DFT results

Calculations on rhombohedral InAlO3 [R3m, No. 160] with PBEsol yield a long-wavelength refractive index n∞ averaged over polarisation directions of 2.003 and a birefringence (ne − no) of -0.066.
Calculations on tetragonal ordered Sr0.25Ca0.75S [P4/mmm, No. 123] with PBEsol yield a long-wavelength refractive index n∞ averaged over polarisation directions of 2.263 and a birefringence (ne − no) of 0.002.
With PBEsol, we obtain for tetragonal calcium selenate [I41/amd, No. 141] a long-wavelength refractive index n∞ averaged over polarisation directions of 1.747 and a birefringence (ne − no) of 0.108.
Calculations on Sc2O3 [C2/m] (on the lattice of Ga2O3) with PBEsol yield a long-wavelength refractive index n∞ averaged over polarisation directions of 2.209. As measured, unstrained Sc2O3 (Ia-3) has a refractive index of 1.9943 (single crystal, at 589.3 nm, small-prism refractometry).
With PBEsol, we obtain for rhombohedral ordered Mg0.5Hg0.5O [R-3m, No. 166] a long-wavelength refractive index n∞ averaged over polarisation directions of 2.301.
Calculations on tetragonal Ba2ScTaO6 [P4/mmm, No. 123] with PBEsol yield a long-wavelength refractive index n∞ averaged over polarisation directions of 2.252 and a birefringence (ne − no) of 0.022.
With PBEsol, we obtain for Ba2SSe [P4/mmm] a long-wavelength refractive index n∞ averaged over polarisation directions of 2.290 and a birefringence (ne − no) of -0.003.
With PBEsol, we obtain for MgHfO3 [R32] a long-wavelength refractive index n∞ averaged over polarisation directions of 2.005 and a birefringence (ne − no) of 0.104.
Calculations on rhombohedral Li3TaSSe3 [R3m, No. 160] with PBEsol yield a long-wavelength refractive index n∞ averaged over polarisation directions of 1.836 and a birefringence (ne − no) of -0.031.
Calculations on monoclinic Cd3PFI2 [Pm, No. 6] with r2SCAN (remark: doubtful) yield a long-wavelength refractive index n∞ averaged over polarisation directions of 2.246.
Calculations on orthorhombic AuInSSe [I212121, No. 24] with r2SCAN (remark: doubtful) yield a long-wavelength refractive index n∞ averaged over polarisation directions of 2.838.
Calculations on rhombohedral ordered SrSe0.5Te0.5 [R-3m, No. 166] with r2SCAN yield a long-wavelength refractive index n∞ averaged over polarisation directions of 2.248 and a birefringence (ne − no) of -0.007.
Calculations on trigonal B3PAsSb [P3m1, No. 156] with PBEsol yield a long-wavelength refractive index n∞ averaged over polarisation directions of 3.217.
Calculations on triclinic GaPS2Se2 [P1, No. 1] with PBEsol yield a long-wavelength refractive index n∞ averaged over polarisation directions of 2.632.
Calculations on rhombohedral CdZn6S7 [R3m, No. 160] with PBEsol yield a long-wavelength refractive index n∞ averaged over polarisation directions of 2.485.
Calculations on LiInS2 [P-3m1] with PBEsol yield a long-wavelength refractive index n∞ averaged over polarisation directions of 2.641 and a birefringence (ne − no) of -0.192. In experiments on LiInS2 (Pna21), the refractive index is 2.0703 (single crystal, at 10000 nm, greatest principal value, as-grown).
With PBEsol, we obtain for tetragonal indium orthophosphate [I41/amd, No. 141] a long-wavelength refractive index n∞ averaged over polarisation directions of 1.864 and a birefringence (ne − no) of 0.072. In experiments on InPO4 (orthorhombic, Cmcm), the refractive index is 1.618 (middle principal value).
With PBEsol, we obtain for Ge2SeS2 [Cc] a long-wavelength refractive index n∞ averaged over polarisation directions of 2.584.
Calculations on orthorhombic Nb2Se5 [Fdd2, No. 43] with r2SCAN (remark: doubtful) yield a long-wavelength refractive index n∞ averaged over polarisation directions of 2.700.
With PBEsol, we obtain for tetragonal HgZnSi2P4 [I-4, No. 82] a long-wavelength refractive index n∞ averaged over polarisation directions of 3.512.
Calculations on trigonal LiCdSBr [P3m1, No. 156] with PBEsol yield a long-wavelength refractive index n∞ averaged over polarisation directions of 2.095.
Calculations on tetragonal AuAsO4 [I-4, No. 82] with PBEsol yield a long-wavelength refractive index n∞ averaged over polarisation directions of 2.267 and a birefringence (ne − no) of -0.544.
With PBEsol, we obtain for tetragonal Cu2AlBSe4 [I-4, No. 82] a long-wavelength refractive index n∞ averaged over polarisation directions of 3.020.
Calculations on rhombohedral Al2B4N5P [R3, No. 146] with PBEsol yield a long-wavelength refractive index n∞ averaged over polarisation directions of 2.409.